First-principles data

MgZnO₂ (#156)
functional: WC
calculated electronic band gap: 1.71 eV
experiment: MgZnO2 (alloy, P63mc): band gap 4.5 eV (film)